DFT-LDA gives the (001) surface of BaCu2S2 (Pnma) (5.1 Å film) a valence band maximum below the vacuum level of 3.96 eV. r²SCAN predicts that the point defect Rb_Ba in Ba2ZrFeO6 (Fm-3m) (1-in-6 replacement) (remark: doubtful: it includes the strain energy of another functional's geometry) has a substitution energy of 4.09 eV. DFT-LDA predicts that Cu2MoSe4 (P-42m) has an average volume per atom of 22.2 A^3/atom. GLLB-SC gives a nanosheet of Ga6Se5S (Cm) (1-layer) (remark: doubtful) a hole effective mass (harmonic mean over directions) of 2.987 m_e. r²SCAN gives a neutral Co-on-Ni antisite in Co4NiCu (P-6) (36-atom cell) a density of electronic states g(E) within roughly 0.4 eV on either side of the Fermi level of 0.770 states/eV per atom, a DOS spin polarization near E_F of -64.02 %, a total spin magnetic moment of the cell of 50.07 μB and a highest spin moment of any atom of 1.974 μB. HSE gives the (010) surface of InSb2Se (P-1) (7.0 Å film) a mean nearest-neighbor separation of 2.743 angstrom, an extent of the slab's atomic coordinates along the surface normal of 4.981 angstrom and a minimum distance between any two atoms of 2.668 angstrom. LMBJ predicts that the point defect Te_Ga in hexagonal YGaO3 (P6_3cm) (1-in-6 replacement) (remark: doubtful) has a total spin magnetic moment of the cell of 1 μB. HISS gives Se substituting for P in KMoPO5Cl (P4/nmm) (1 in 4) (remark: doubtful) a calculated max. energy gap near E_F of 3.503 eV. HSE12 gives the point defect Va_W⁰ (site 3 of 3) in V3W3N4 (P4mm) (40 atoms per supercell) a density of electronic states g(E) within roughly 0.4 eV on either side of the Fermi level of 0.308 states/eV per atom. HSE06+D3(BJ) predicts that ScSbS3 (P2_1/m) has a formation energy per atom of -1.32 eV/atom. Measurements on LiHAlPO5 (P-1) find a = 5.18, b = 7.15, c = 5.04 Å (triclinic montebrasite, structure determination from earlier work, on the paper's own axes). HSE gives montebrasite (LiHAlPO5) a unit cell dimension a of 5.034 angstrom, a lattice constant b of 5.196 angstrom and a c-axis length of 7.055 angstrom. BEEF-vdW predicts that the point defect In_Ga in Pd5GaP (P4/mmm) (1-in-4 replacement) has a substitution energy of 0.06 eV. PET-OMAD-S (machine-learned potential) gives Hf6GaBi2 (P-62m) a shear modulus (VRH average) of 44.93 GPa, an E_VRH of 118.5 GPa, an elastic modulus C11 of 169.5 GPa, an elastic modulus C12 of 80.72 GPa, an elastic modulus C13 of 90.81 GPa and an elastic modulus C33 of 124.9 GPa. HISS predicts that Cs2KHSe2O8 (C2/m) (remark: doubtful: it includes the strain energy of another functional's geometry) has an excess enthalpy over a mechanical mixture of C2/m Cs3HSe2O8 and C2/m K3HSe2O8 of 1.643 meV per atom. HISS gives a TaCrN(10-10) slab (P31m) (4.4 Å thick film) a highest spin moment of any atom of 2.936 μB. r²SCAN+rVV10 predicts that the point defect Fe_Cu in Mg6Pd2Cu (P-3m1) (1-in-4 replacement) has a substitution energy of 1.25 eV.